{"formula": "antifluorite magnesium germanide", "xc": "revTPSS", "computed band gap Eg [eV]": 0.0, "experiment": "band gap 0.55 eV (polycrystal, thermal gap, extrapolated to 0 K)"}
{"formula": "Ge3SiO8", "sg": "P2/m", "case": "under uniaxial strain of -0.8% in the [001] direction", "xc": "PBE+D3(BJ)", "computed band gap Eg [eV]": 1.8}
{"formula": "K3NaCuCl6", "sg": "R-3m", "xc": "r²SCAN", "computed band gap Eg [eV]": 0.0}
{"formula": "Sb3Ga4As7", "sg": "R3m", "xc": "SCAN", "remark": "doubtful: the cells may differ in a second way, such as a distortion that only some of them made, so their differences needn't come from the stated change", "computed band gap Eg [eV]": 0.0}
{"formula": "Ba2LaNbS6", "sg": "C2/m", "xc": "PBE0@PBE", "computed band gap Eg [eV]": 2.5}
{"formula": "GeBi3SbTe7", "sg": "P3m1", "xc": "HSE06@PBE", "remark": "doubtful: the step to a band edge, which was taken from another method's bands, may not hold here", "computed band gap Eg [eV]": 0.5}
{"formula": "In2PAs", "sg": "R3m", "xc": "r²SCAN", "computed band gap Eg [eV]": 0.5}
{"formula": "NbWCN", "sg": "Pmma", "xc": "TPSS", "computed band gap Eg [eV]": 0.0}
{"formula": "GeBi2STe3", "case": "two-dimensional (2D) nanosheet, ΔL/L0 = +4.5% along the in-plane direction orthogonal to a shortest lattice vector, other dimensions clamped", "xc": "HSE", "remark": "doubtful: the k-points may have missed a band edge, or a crossing of bands", "computed band gap Eg [eV]": 0.3}
{"formula": "In3NPAs", "sg": "P3m1", "case": "under uniaxial strain of -0.75% in the [0001] direction", "xc": "GGA-PBE", "computed band gap Eg [eV]": 0.0}
{"formula": "AlBNP", "sg": "P-6m2", "case": "keeping the GaBNP lattice", "xc": "mBJ", "computed band gap Eg [eV]": 1.3}
{"formula": "LuInTa2O8", "sg": "P2", "xc": "HSE06@PBE", "computed band gap Eg [eV]": 5.5}
{"formula": "Si3C2", "sg": "Cm", "case": "under uniaxial strain of -0.8% in the [010] direction", "xc": "GGA-PBE", "computed band gap Eg [eV]": 0.0}
{"formula": "CaC2-type barium peroxide", "xc": "PBE+D3(BJ)", "computed band gap Eg [eV]": 2.3}
{"formula": "Ni2InSb", "sg": "Pmn21", "case": "+3.6% shear strain between [001] and [010]", "xc": "GGA-PBE", "computed band gap Eg [eV]": 0.0}
{"formula": "PdTa2S5", "case": "two-dimensional (2D) nanosheet, keeping the PdTa2Se5 lattice", "xc": "GGA-PBEsol", "computed band gap Eg [eV]": 0.2}
{"formula": "RhPd", "sg": "R-3m", "case": "+2.25% equibiaxial strain in (0001)", "xc": "GGA-PBEsol", "computed band gap Eg [eV]": 0.0}
{"formula": "Ba2SrTi3O9", "sg": "Pmm2", "xc": "r²SCAN", "computed band gap Eg [eV]": 2.2}
{"formula": "In3GaN4", "sg": "Cm", "case": "+1.2% equibiaxial strain in (001)", "xc": "GGA-PBE", "computed band gap Eg [eV]": 0.0}
{"formula": "Ga2TeSe", "sg": "R3m", "case": "at 2 GPa", "xc": "HSE06@PBE", "computed band gap Eg [eV]": 0.6, "experiment": "GaTe0.5Se0.5 (alloy, monoclinic, C2/m): band gap 1.8 eV (nanostructure, photoluminescence)"}
{"formula": "W3Ta3Co7", "sg": "R3m", "xc": "GGA-PBE", "computed band gap Eg [eV]": 0.0}
{"formula": "magnesium sulphide", "sg": "P6_3mc", "case": "+2.4% biaxial strain in (0001), no Poisson relaxation", "xc": "DFT-LDA", "computed band gap Eg [eV]": 3.0}
{"formula": "TiSi2C3", "sg": "P3m1", "case": "-3% biaxial strain in the (0001) plane", "xc": "PBE0", "computed band gap Eg [eV]": 2.4}
{"formula": "cadmium zirconate", "sg": "R3c", "case": "+0.5% equibiaxial strain in (10-10)", "xc": "HSE06@PBE", "computed band gap Eg [eV]": 4.1}
{"formula": "Na3K2F5", "sg": "R-3m", "xc": "revPBE+D3(BJ)", "computed band gap Eg [eV]": 6.3}
{"formula": "B3PAs2", "sg": "Imm2", "case": "+0.8% biaxial strain in the (100) plane", "xc": "HSE06@PBE", "computed band gap Eg [eV]": 1.7}
{"formula": "Li2MnN2", "sg": "P-3m1", "xc": "r²SCAN", "computed band gap Eg [eV]": 1.2}
{"formula": "Al4SbAs3", "sg": "P-43m", "xc": "HSE06@PBE", "computed band gap Eg [eV]": 1.3}
{"formula": "NiAgCu2", "sg": "P2", "xc": "PW91", "computed band gap Eg [eV]": 0.0}
{"formula": "HfSnS4", "case": "two-dimensional (2D) nanosheet", "xc": "GGA-PBE", "computed band gap Eg [eV]": 0.4}
{"formula": "ZrS2O6", "sg": "Pa-3", "xc": "GGA-PBE", "computed band gap Eg [eV]": 3.5}
{"formula": "In4Se3S", "sg": "R3m", "case": "at 2 GPa", "xc": "HSE", "computed band gap Eg [eV]": 0.9}